DFT results

Q: What does DD-r2SCANH give for Bi2 O6 Sr1 (#162) (under uniaxial strain of +2% in the [11-20] direction)?
A: The onset energy of strong light absorption (abs. coeff. 10/μm) is 4.076 eV, the reflectance at 589 nm is 11.07 %, the RI at 589 nm is 1.997, the extinction coefficient at 589 nm is 0.000, the RI at 193 nm is 1.996 and the extinction coefficient at 193 nm is 0.536.

Task: estimate the MACE-MPA-0 (machine-learned potential) result for Hf3 Si4 Ta4 Ti1 (#38) (under biaxial strain of -1% in the (001) plane).
Answer: volume 16.8 Å³/atom

Task: estimate the r2SCAN+D3(BJ) result for C10H6Te2 (#2).
Answer: reciprocal of the direction-averaged inverse hole effective mass 1.836 m0

Q: What does PBEsol give for Al3 Mn1 Ni2 Y3 (#189)?
A: The E_f is -0.44 eV per atom.

Task: estimate the r2SCAN result for Br1 N3 Pb1 (#11) (at the lattice parameters of PbN3Cl).
Answer: theoretical band gap 3.12 eV

Task: estimate the MS-B86bl result for WCrFe (Imma).
Answer: E_f 0.11 eV per atom

Task: estimate the rev-vdW-DF2 result for 1T-MnTe2 (P-3m1).
Answer: cell length a 3.798 Å, unit cell dimension c 6.021 Å, calculated density 6.846 g/cm3 and ⟨d_NN⟩ 2.671 Å
As measured, MnTe2 (Pa-3) has a density of 6.15 g/cm³ (from lattice constant).

Q: What does r2SCAN give for Bi4 Cd5 Sr1 (#164) (under uniaxial strain of -1% in the [11-20] direction)?
A: The cell length a is 4.769 Å, the unit cell dimension c is 15.86 Å, the calculated density is 7.963 g/cm3, the ⟨d_NN⟩ is 3.047 Å, the shortest Cd–X distance (X in the first shell) is 2.973 Å and the distance from Cd to its farthest first-shell neighbor is 3.328 Å.

Q: What does r2SCAN give for Fe3Si2 (R-3m)?
A: The net spin moment is 1.14 μ_B/atom.

Task: estimate the SevenNet-l3i5 (machine-learned potential) result for Br3 In1 K1 (#148).
Answer: G_VRH 4.89 GPa, VRH Young's modulus 13.25 GPa, C11 24.06 GPa, C12 12.63 GPa, C13 11.75 GPa and C33 18.68 GPa

Task: estimate the PBEsol result for Mn5 Sn6 (#71) (remark: not the ground state).
Answer: softest optical mode frequency at q = 0 (negative if unstable) -28.55 cm⁻¹

Task: estimate the LDA result for beta-InSe (P63/mmc) (-2% biaxial strain in the (0001) plane).
Answer: theoretical direct gap E_g,dir 0.567 eV
When unstrained InSe (P63/mmc) is measured, the band gap is 1.27 eV (300 K, optical absorption).

Q: What does r2SCAN give for Cd1 Hg3 Te4 (#31) (under biaxial strain of -0.75% in the (001) plane)?
A: The volume is 35.2 Å³/atom.

Task: estimate the HSE06 result for Cs4CdSc2Cl12 (R-3m).
Answer: theoretical direct gap E_g,dir 5.026 eV

Q: What does PBEsol give for Mn1 O8 Sn2 Ta1 (#71)?
A: The bulk elastic modulus is 188 GPa.

Q: What does LDA give for Pd1 Sn1 U1 (#191) (remark: doubtful: it includes the strain energy of another functional's geometry)?
A: The energy relative to the P63/mmc phase is 135.6 meV atom⁻¹.

Q: What does PBE0 give for As2 Na5 Rb1 (#71)?
A: The theoretical direct gap E_g,dir is 0.909 eV.

Q: What does LDA give for SrAuAs (P-6m2)?
A: The E_f is -0.94 eV per atom.

Q: What does HSE06+D3 give for CHCl3 (#173) (pressure: 8 GPa) (remark: doubtful)?
A: The reciprocal of the direction-averaged inverse hole effective mass is 2.380 m0.

Task: estimate the AM05+U result for LaFe2C2 (I4/mmm).
Answer: volume 12.0 Å³/atom

Q: What does r2SCAN give for Sc2Ga4AlInO12 (C2) (+1% uniaxial strain along [100])?
A: The electron effective mass m* is 0.35 m0.

Q: What does SevenNet-0 (machine-learned potential) give for Ti3Pt3GeSi2 (Imm2) (remark: without LO-TO splitting)?
A: The highest-frequency Γ mode without LO–TO splitting is 289 cm⁻¹.

Task: estimate the rev-vdW-DF2 result for Cl6 Ni1 Rh1 Tl1 (#162).
Answer: net spin moment 0.22 μ_B/atom

Task: estimate the LAK result for Ba1 Bi1 O3 (#221) (pressure: 16 GPa).
Answer: volume 15.5 Å³/atom
In the lab, Ba1 Bi1 O3 (C2/m) at ambient pressure shows a volume of 16.35 Å³/atom (diffraction).